First-principles data

r2SCAN meta-GGA predicts that Sr4TiSnO8 (C2/m) (remark: doubtful) has an effective mass of electrons of 2.45 m0.
SOGGA gives 27R-SiC (-1.5% [1-100] uniaxial strain) a calculated E<sub>gap</sub> of 1.6 eV. Measurements on unstrained SiC (α, P63mc) find a band gap of 3.0 eV (300 K).
r2SCAN+D3(BJ) predicts that GaNbO4 (Cmcm) has a hole effective mass m<sub>h</sub>* harmonically averaged over directions of 1.348 m0.
DFT (PBEsol) gives Al<sub>4</sub>As<sub>3</sub>Sb (P3m1) a ΔE<sub>f</sub> of -0.3 eV per atom.
DFT (PBEsol) predicts that K<sub>2</sub>ThSnS<sub>4</sub> (P2/m) has a volume of 27 Å³ per atom.
DFT (PBEsol) predicts that InGa<sub>2</sub>AlO<sub>6</sub> (R-3) has a ΔE<sub>f</sub> of -2.1 eV per atom.
r2SCAN meta-GGA predicts that Lu2TeSeH2 (P-6m2) (1 + 1 superlattice) has a calculated density of 9.160 g/cm^3, a mean NN distance of 2.461 Å, a lattice parameter a of 3.822 Å, a unit-cell parameter c of 8.004 Å, a mean separation ⟨d⟩ between tellurium and its 12 closest neighbors of 3.042 Å and a mean separation ⟨d⟩ between selenium and its 12 closest neighbors of 2.917 Å.
DFT-LDA gives KBiO<sub>2</sub> (C2/c) (biaxial ε<sub>∥</sub> = +2%, (010) plane) (remark: doubtful: it relaxed to a cell whose proportions differ from the given one's by over 8%) a volume of 18 Å³ per atom. In experiments on unstrained KBiO2 (C2/c), the volume is 18.92 Å³/atom (diffraction).